Relaxed structures from a DFT study of Sr on Pb's site in Pb2ZrTiO6 (R3m)

They can include metastable forms and reference structures, such as a clean host or a free molecule. Learned potentials proposed many of the starting structures, and made any amorphous part.

A periodic cell (36 O, 11 Pb, 1 Sr, 6 Ti and 6 Zr atoms), relaxed in HSE06 with forces of up to 0.18 eV/Å left:
60
Lattice="5.7339 -6.621 -4.7477 -2.867 8.2762 -4.7477 5.7339 6.621 4.7477" pbc="T T T"
O 4.214 2.441 -7.624
Ti 2.875 1.653 -6.242
O 5.73 -1.649 -5.331
O 4.274 0.846 -5.293
O 2.865 3.287 -5.299
O 1.431 5.794 -5.328
O 4.317 5.779 -5.312
O 7.158 5.797 -5.32
Pb -0.001 3.324 -4.753
Pb 5.743 3.317 -4.752
Pb 2.871 -1.659 -4.747
Zr 5.749 -0.009 -3.863
Zr 2.87 4.977 -3.863
Zr 8.605 4.965 -3.864
O 7.241 -0.888 -2.866
O 4.186 -0.811 -2.885
O 5.67 1.748 -2.888
O 4.349 4.046 -2.876
O 1.376 4.057 -2.878
O 7.079 4.079 -2.894
O 2.863 6.719 -2.869
O 8.599 6.718 -2.872
O 1.511 9.049 -2.88
O 4.213 9.059 -2.883
O 7.242 9.052 -2.872
Sr 2.873 1.656 -2.576
Pb 5.755 -3.334 -2.391
Pb 8.609 1.688 -2.387
Pb 5.747 6.649 -2.398
Pb 0.013 6.66 -2.408
Ti 8.604 -1.656 -1.48
Ti 2.871 -1.632 -1.475
Ti 0.033 3.307 -1.484
Ti 5.709 3.3 -1.484
Ti 2.869 8.286 -1.488
O 2.862 -0.025 -0.552
O 8.597 -0.01 -0.574
O 1.411 2.499 -0.552
O 7.156 2.472 -0.59
O 10.044 2.472 -0.59
O 5.727 4.969 -0.589
O 1.436 7.462 -0.572
O 4.298 7.471 -0.574
O 2.86 9.934 -0.588
O 4.303 12.419 -0.584
O 4.324 2.491 -0.549
O 7.201 7.463 -0.543
Pb 0.011 0.019 -0.006
Pb 5.73 0.027 -0.007
Pb 2.867 4.941 0.006
Zr 2.872 1.656 0.847
Zr 8.602 1.659 0.881
Zr 5.727 6.618 0.882
O 8.603 3.422 1.844
O 2.865 3.404 1.867
O 4.218 5.742 1.877
O 7.269 5.795 1.872
O 5.792 8.373 1.863
O 4.382 10.691 1.854
Pb 5.732 3.321 2.347

A periodic cell (36 O, 11 Pb, 1 Sr, 6 Ti and 6 Zr atoms, charge +1, net moment 1 μB), relaxed in HSE06 with forces of up to 0.12 eV/Å left:
60
Lattice="5.7339 -6.621 -4.7477 -2.867 8.2762 -4.7477 5.7339 6.621 4.7477" pbc="T T T"
O 4.147 2.507 -7.616
Ti 2.898 1.688 -6.223
O 5.597 -1.686 -5.301
O 4.288 0.853 -5.299
O 4.347 5.702 -5.304
O 1.445 5.833 -5.298
O 7.173 5.855 -5.305
O 2.798 3.231 -5.191
Pb 3.024 -1.604 -4.872
Pb 0.09 3.398 -4.783
Pb 5.805 3.353 -4.766
Zr 5.754 0.017 -3.862
Zr 8.657 4.964 -3.897
Zr 2.933 5.009 -3.846
O 4.105 -0.732 -2.898
O 0.208 1.695 -2.868
O 5.732 1.751 -2.883
O 7.062 4.148 -2.887
O 1.323 4.167 -2.858
O 8.598 6.701 -2.88
O 2.925 6.757 -2.875
O 1.419 8.944 -2.864
O 4.124 9.222 -2.887
O 7.139 -0.997 -2.84
O 4.309 4 -2.814
O 7.146 8.987 -2.811
Sr 2.903 1.695 -2.633
Pb 5.998 -3.281 -2.47
Pb 5.968 6.662 -2.498
Pb 8.578 1.798 -2.429
Pb 0.114 6.682 -2.446
Ti 2.958 -1.669 -1.48
Ti 8.66 -1.609 -1.475
Ti 0.045 3.302 -1.492
Ti 5.702 3.324 -1.47
Ti 2.868 8.286 -1.517
O 2.707 -0.032 -0.591
O 10.057 2.409 -0.58
O 7.182 2.504 -0.61
O 1.459 7.381 -0.576
O 4.309 7.56 -0.563
O 2.729 9.932 -0.601
O 4.369 12.294 -0.562
O 8.491 -0.036 -0.498
O 4.351 2.427 -0.525
O 1.432 2.562 -0.543
O 5.689 4.944 -0.513
O 7.231 7.363 -0.537
Pb 0.049 0.019 -0.029
Pb 5.842 0.062 -0.048
Pb 2.844 4.911 -0.004
Zr 2.895 1.627 0.824
Zr 5.605 6.678 0.776
Zr 8.637 1.706 0.884
O 8.553 3.501 1.821
O 2.84 3.374 1.861
O 4.116 5.829 1.876
O 4.312 10.547 1.871
O 7.116 5.718 1.985
Pb 5.825 3.258 2.313

A periodic cell (36 O, 11 Pb, 1 Sr, 6 Ti and 6 Zr atoms, charge +4), relaxed in DD-RSH-CAM with forces of up to 0.12 eV/Å left:
60
Lattice="5.7339 -6.621 -4.7477 -2.867 8.2762 -4.7477 5.7339 6.621 4.7477" pbc="T T T"
O 4.188 2.586 -7.566
Ti 2.955 1.754 -6.184
O 7.145 5.75 -5.491
O 4.422 0.789 -5.396
O 4.426 5.686 -5.265
O 1.408 5.807 -5.304
O 6.046 -1.755 -5.117
O 3.018 3.205 -5.021
Pb 5.966 3.382 -4.996
Pb -2.691 8.172 -4.814
Zr 2.807 5.165 -4.123
Zr 5.614 0.131 -3.794
Zr 8.71 4.894 -3.839
O 5.522 1.968 -2.956
O 6.976 4.195 -2.97
O 2.931 6.832 -2.979
O 4.096 -0.698 -2.875
O 8.618 6.715 -2.919
O 4.198 9.183 -2.894
O -1.204 4.213 -2.784
O 1.466 9.108 -2.762
Pb 5.837 -3.479 -2.741
O 7.156 -0.675 -2.738
O 7.257 9.138 -2.667
Sr 2.777 1.658 -2.627
O 1.59 4.146 -2.646
Pb 8.675 1.412 -2.513
Pb -0.057 6.57 -2.45
Pb 6.082 6.584 -2.504
O 2.847 4.292 -1.991
Ti 2.988 8.205 -1.617
Ti 8.597 -1.659 -1.47
Ti 2.822 -1.642 -1.5
Ti -0.015 3.147 -1.478
Ti 5.877 3.214 -1.422
O 5.767 4.947 -0.673
O 4.487 7.605 -0.682
O 8.717 -0.035 -0.576
O 1.38 2.34 -0.605
O 7.238 2.437 -0.606
O 4.288 12.428 -0.578
O 2.798 -0.064 -0.481
O 4.448 2.399 -0.523
O 10.109 2.508 -0.461
O 1.748 7.181 -0.485
O 7.31 7.425 -0.496
O 2.947 9.899 -0.532
Pb 5.586 9.707 -0.228
Pb 5.74 0.152 -0.057
Pb 8.597 4.948 0.018
Pb 2.443 5.142 0.101
Zr 2.926 1.647 0.764
Zr 5.751 6.549 0.753
Zr 8.696 1.64 0.904
O 3.979 5.825 1.544
O 2.612 3.576 1.586
O 5.732 8.382 1.83
O 8.595 3.439 1.854
O 7.18 5.76 1.904
Pb 5.852 3.218 2.292

A periodic cell (36 O, 11 Pb, 1 Sr, 6 Ti and 6 Zr atoms, charge +3, net moment 1 μB), relaxed in DD-RSH-CAM with forces of up to 0.13 eV/Å left:
60
Lattice="5.7339 -6.621 -4.7477 -2.867 8.2762 -4.7477 5.7339 6.621 4.7477" pbc="T T T"
O 4.226 2.567 -7.602
Ti 2.89 1.766 -6.193
O 5.724 -1.632 -5.307
O 4.326 0.895 -5.333
O 4.381 5.845 -5.327
O 7.189 5.82 -5.285
O 1.349 5.89 -5.311
O 2.945 3.323 -5.188
Pb 6.001 3.118 -4.976
Pb -2.696 8.155 -4.789
Pb 2.948 -1.675 -4.723
Zr 2.843 5.232 -4.294
Zr 5.737 0.004 -3.875
Zr 8.623 4.904 -3.836
O 4.165 -0.76 -2.899
O 7.283 -0.716 -2.858
O 5.573 1.896 -2.932
O 6.958 4.178 -2.879
O 2.949 6.72 -2.872
O 8.65 6.709 -2.868
O 1.563 9.102 -2.872
O 4.228 9.13 -2.853
Pb 6.11 -3.488 -2.793
O 1.496 4.171 -2.782
O 7.272 9.071 -2.75
Sr 2.879 1.431 -2.615
Pb 8.651 1.357 -2.472
O 2.746 3.95 -2.535
Pb -0.187 6.596 -2.413
Pb 6.01 6.592 -2.437
Pb 2.996 11.462 -2.414
Ti 2.89 8.15 -1.598
Ti 2.81 -1.653 -1.511
Ti 8.743 -1.663 -1.464
Ti -0.09 3.224 -1.428
Ti 5.889 3.22 -1.441
O 4.357 2.497 -0.596
O 5.68 4.96 -0.617
O 1.442 7.577 -0.558
O 2.905 9.962 -0.553
O 4.264 12.467 -0.569
O 2.757 0.001 -0.542
O 8.628 0.006 -0.537
O 7.162 2.408 -0.543
O 10.04 2.51 -0.485
O 1.36 2.573 -0.473
O 7.244 7.479 -0.511
O 4.331 7.575 -0.52
Pb 5.484 9.719 -0.157
Pb 5.891 0.17 -0.048
Pb 2.909 4.946 0.022
Zr 2.983 1.628 0.766
Zr 5.764 6.592 0.848
Zr 8.706 1.637 0.946
O 2.806 3.451 1.848
O 8.527 3.443 1.872
O 4.208 5.835 1.913
O 7.263 5.814 1.875
O 5.833 8.419 1.877
O 4.497 10.767 1.87

A periodic cell (36 O, 11 Pb, 1 Sr, 6 Ti and 6 Zr atoms, charge +2), relaxed in DD-RSH-CAM with forces of up to 0.14 eV/Å left:
60
Lattice="5.7339 -6.621 -4.7477 -2.867 8.2762 -4.7477 5.7339 6.621 4.7477" pbc="T T T"
O 4.213 2.535 -7.62
Ti 2.919 1.71 -6.226
O 5.727 -1.61 -5.28
O 4.299 0.883 -5.315
O 2.923 3.346 -5.313
O 7.193 5.816 -5.319
O 1.352 5.866 -5.296
O 4.401 5.824 -5.241
Pb 5.998 3.143 -4.97
Pb 3.003 -1.673 -4.719
Zr 2.826 5.177 -4.182
Zr 5.773 0.002 -3.829
Zr 8.643 4.907 -3.841
O 4.169 -0.754 -2.894
O 5.559 1.912 -2.917
O -1.222 4.17 -2.886
O 6.949 4.196 -2.902
O 8.568 6.72 -2.878
O 2.884 6.777 -2.871
O 1.538 9.129 -2.869
O 7.264 -0.696 -2.76
O 1.456 4.153 -2.835
O 4.222 9.143 -2.849
O 7.286 9.112 -2.806
Pb 5.954 -3.575 -2.671
Sr 2.861 1.501 -2.629
Pb 8.729 1.317 -2.481
O 2.853 3.94 -2.537
Pb 6.016 6.582 -2.465
Pb -0.029 6.567 -2.376
Pb 2.966 11.491 -2.407
Ti 8.679 -1.699 -1.491
Ti 2.831 -1.632 -1.502
Ti -0.029 3.254 -1.453
Ti 2.92 8.202 -1.549
Ti 5.881 3.21 -1.449
O 5.642 4.978 -0.66
O 2.809 0.006 -0.555
O 4.345 2.549 -0.562
O 2.861 9.965 -0.552
O 4.261 12.475 -0.577
O 8.683 0.011 -0.534
O 7.165 2.437 -0.542
O 10.079 2.54 -0.501
O 1.406 2.581 -0.524
O 7.215 7.506 -0.527
O 1.423 7.58 -0.543
O 4.313 7.573 -0.523
Pb 2.925 4.816 -0.119
Pb 5.637 9.74 -0.097
Pb 2.95 14.756 -0.066
Pb 5.815 0.126 0.001
Zr 2.935 1.633 0.788
Zr 5.754 6.559 0.837
Zr 8.678 1.645 0.908
O 2.797 3.44 1.875
O 8.578 3.447 1.856
O 4.219 5.834 1.915
O 7.26 5.801 1.869
O 5.787 8.383 1.866

A periodic cell (36 O, 11 Pb, 1 Sr, 6 Ti and 6 Zr atoms), relaxed in DD-RSH-CAM:
60
Lattice="5.7339 -6.621 -4.7477 -2.867 8.2762 -4.7477 5.7339 6.621 4.7477" pbc="T T T"
Pb 2.879 1.673 -9.479
O 4.213 2.439 -7.628
Pb 2.889 4.946 -7.122
Ti 2.874 1.653 -6.246
O 5.733 -1.654 -5.34
O 4.273 0.846 -5.306
O 2.865 3.286 -5.307
O 1.427 5.794 -5.337
O 4.317 5.779 -5.323
O 7.158 5.796 -5.332
Pb 2.873 -1.657 -4.724
Pb -0.004 3.324 -4.728
Pb 5.745 3.319 -4.731
Zr 5.75 -0.009 -3.86
Zr 2.871 4.983 -3.857
Zr 8.604 4.967 -3.857
O 7.242 -0.887 -2.87
O 4.186 -0.81 -2.889
O 5.664 1.748 -2.892
O 1.38 4.05 -2.881
O 4.345 4.041 -2.88
O 7.078 4.077 -2.899
O 2.864 6.721 -2.872
O 8.599 6.719 -2.876
O 1.512 9.049 -2.886
O 4.214 9.059 -2.887
O 7.243 9.054 -2.876
Sr 2.874 1.649 -2.564
Pb 8.61 1.688 -2.372
Pb 5.745 6.642 -2.379
Pb 0.014 6.659 -2.386
Ti 8.604 -1.654 -1.483
Ti 2.869 -1.627 -1.476
Ti 0.034 3.303 -1.484
Ti 5.706 3.298 -1.485
Ti 2.869 8.287 -1.491
O 2.861 -0.026 -0.558
O 8.598 -0.011 -0.583
O 1.411 2.5 -0.561
O 4.324 2.493 -0.557
O 7.156 2.471 -0.603
O 10.044 2.471 -0.601
O 5.727 4.966 -0.597
O 1.436 7.465 -0.583
O 4.3 7.473 -0.585
O 7.198 7.463 -0.557
O 2.862 9.934 -0.598
O 4.302 12.421 -0.595
Pb 5.728 0.027 0.018
Pb 2.869 4.944 0.03
Zr 2.872 1.655 0.851
Zr 8.602 1.66 0.887
Zr 5.723 6.617 0.887
O 8.602 3.424 1.84
O 4.384 10.693 1.848
O 2.863 3.407 1.859
O 4.218 5.741 1.874
O 7.27 5.8 1.864
O 5.801 8.372 1.857
Pb 5.729 3.319 2.364

A periodic cell (36 O, 11 Pb, 1 Sr, 6 Ti and 6 Zr atoms, charge +1, net moment 1 μB), relaxed in DD-RSH-CAM with forces of up to 0.11 eV/Å left:
60
Lattice="5.7339 -6.621 -4.7477 -2.867 8.2762 -4.7477 5.7339 6.621 4.7477" pbc="T T T"
O 4.184 2.432 -7.617
Ti 2.895 1.688 -6.219
O 5.636 -1.684 -5.322
O 4.249 0.799 -5.299
O 1.426 5.791 -5.289
O 4.321 5.759 -5.302
O 7.151 5.823 -5.318
O 2.851 3.232 -5.215
Pb 3.118 -1.649 -4.881
Pb 0.098 3.378 -4.751
Pb 5.793 3.358 -4.732
Pb -2.829 8.284 -4.729
Zr 5.752 0.028 -3.852
Zr 8.658 4.954 -3.906
Zr 2.927 5.013 -3.841
O 7.172 -0.953 -2.852
O 4.14 -0.795 -2.901
O 5.677 1.753 -2.882
O 1.363 4.092 -2.862
O 7.083 4.102 -2.895
O 2.852 6.748 -2.864
O 8.529 6.691 -2.883
O 1.468 9.003 -2.879
O 4.165 9.152 -2.891
O 4.344 4.034 -2.83
O 7.192 9.024 -2.848
Sr 2.903 1.691 -2.616
Pb 6.008 6.657 -2.488
Pb 6.03 -3.272 -2.441
Pb 8.567 1.805 -2.382
Pb 0.104 6.692 -2.414
Ti 2.962 -1.685 -1.464
Ti 8.667 -1.597 -1.478
Ti 0.051 3.286 -1.51
Ti 5.693 3.338 -1.458
Ti 2.854 8.288 -1.521
O 2.776 -0.035 -0.597
O 7.147 2.466 -0.609
O 10.01 2.49 -0.59
O 1.417 7.443 -0.586
O 7.185 7.431 -0.556
O 4.26 7.525 -0.555
O 2.783 9.939 -0.614
O 4.335 12.355 -0.574
O 8.546 -0.019 -0.533
O 1.397 2.516 -0.546
O 4.317 2.487 -0.532
O 5.728 4.957 -0.531
Pb 5.843 0.059 -0.018
Pb 2.833 4.887 0.02
Zr 2.895 1.612 0.814
Zr 5.574 6.689 0.758
Zr 8.624 1.713 0.895
O 8.512 3.498 1.83
O 2.777 3.367 1.851
O 4.147 5.761 1.868
O 5.87 8.323 1.875
O 4.35 10.609 1.856
O 7.158 5.791 1.978
Pb 5.809 3.262 2.322

A periodic cell (36 O, 12 Pb, 6 Ti and 6 Zr atoms), relaxed in HSE06:
60
Lattice="5.7339 -6.621 -4.7477 -2.867 8.2762 -4.7477 5.7339 6.621 4.7477" pbc="T T T"
O 4.209 2.476 -7.656
Ti 2.868 1.644 -6.265
O 5.744 -1.649 -5.355
O 4.306 0.838 -5.358
O 2.887 3.309 -5.359
O 4.294 5.799 -5.354
O 1.4 5.797 -5.325
O 7.13 5.813 -5.304
Pb 5.716 3.288 -4.766
Zr 5.703 -0.017 -3.895
Zr 8.599 4.931 -3.896
Zr 2.869 4.976 -3.901
O 4.195 -0.891 -2.89
O 7.231 -0.842 -2.909
O 5.743 1.748 -2.905
O 1.379 4.077 -2.904
O 4.372 4.072 -2.918
O 7.073 4.104 -2.888
O 2.901 6.73 -2.898
O 8.655 6.71 -2.903
O 7.243 9.021 -2.876
O 1.526 9.063 -2.876
O 4.217 9.1 -2.921
Pb 5.86 -3.367 -2.456
Pb 8.555 1.514 -2.468
Pb -0.057 6.526 -2.451
Pb 2.857 1.735 -2.439
Pb 5.751 6.605 -2.43
Ti 8.647 -1.698 -1.508
Ti 2.908 -1.65 -1.502
Ti -0.02 3.279 -1.509
Ti 5.755 3.301 -1.509
Ti 2.856 8.242 -1.502
O 2.822 -0.004 -0.584
O 8.543 0.005 -0.608
O 1.418 2.496 -0.602
O 4.285 2.492 -0.602
O 7.127 2.485 -0.586
O 10.038 2.498 -0.584
O 5.727 4.967 -0.6
O 7.191 7.436 -0.595
O 1.469 7.457 -0.569
O 4.314 7.46 -0.608
O 2.904 9.931 -0.589
O 4.288 12.441 -0.598
Pb 0.112 -0.062 -0.045
Pb 5.817 0.001 -0.023
Pb 2.832 4.951 -0.032
Pb 8.566 4.959 -0.007
Pb 5.739 9.918 -0.022
Zr 8.664 1.627 0.847
Zr 2.916 1.636 0.862
Zr 5.721 6.607 0.864
O 2.795 3.417 1.845
O 8.527 3.392 1.848
O 7.223 5.744 1.844
O 5.71 8.38 1.846
O 4.42 10.764 1.848
O 4.179 5.78 1.861
Pb 5.935 3.208 2.28

A periodic cell (36 O, 12 Pb, 6 Ti and 6 Zr atoms), relaxed in DD-RSH-CAM with forces of up to 0.12 eV/Å left:
60
Lattice="5.7339 -6.621 -4.7477 -2.867 8.2762 -4.7477 5.7339 6.621 4.7477" pbc="T T T"
O 4.218 2.466 -7.673
Ti 2.864 1.638 -6.268
O 5.735 -1.66 -5.363
O 4.305 0.831 -5.362
O 2.896 3.298 -5.367
O 4.302 5.788 -5.367
O 1.411 5.797 -5.336
O 7.137 5.811 -5.313
Pb -2.736 8.216 -4.777
Pb 0.005 3.304 -4.747
Pb 5.707 3.289 -4.749
Zr 5.702 -0.017 -3.881
Zr 8.596 4.933 -3.89
Zr 2.871 4.975 -3.897
O 4.186 -0.892 -2.898
O 7.23 -0.858 -2.924
O 5.733 1.75 -2.912
O 1.372 4.071 -2.917
O 4.372 4.072 -2.922
O 7.077 4.093 -2.897
O 2.912 6.728 -2.912
O 8.667 6.711 -2.92
O 7.265 9.02 -2.89
O 1.541 9.061 -2.89
O 4.227 9.101 -2.926
Pb 5.882 -3.368 -2.439
Pb 8.548 1.546 -2.436
Pb 2.857 1.735 -2.41
Pb -0.068 6.542 -2.427
Pb 5.722 6.619 -2.401
Ti 8.656 -1.692 -1.507
Ti 2.919 -1.645 -1.502
Ti -0.022 3.282 -1.509
Ti 5.756 3.305 -1.51
Ti 2.845 8.249 -1.504
O 2.823 -0.008 -0.588
O 8.556 0.001 -0.616
O 1.418 2.496 -0.615
O 4.291 2.491 -0.61
O 7.135 2.487 -0.599
O 10.042 2.485 -0.6
O 5.731 4.96 -0.607
O 1.471 7.44 -0.587
O 4.3 7.444 -0.616
O 7.197 7.432 -0.604
O 2.911 9.924 -0.606
O 4.303 12.425 -0.61
Pb 5.832 -0.001 -0.008
Pb 2.825 4.957 -0.007
Pb 8.558 4.954 0.004
Zr 2.927 1.641 0.871
Zr 8.678 1.626 0.857
Zr 5.718 6.609 0.87
O 2.804 3.414 1.845
O 8.529 3.391 1.841
O 7.224 5.732 1.83
O 5.716 8.376 1.84
O 4.415 10.742 1.835
O 4.173 5.774 1.854
Pb 5.95 3.235 2.298
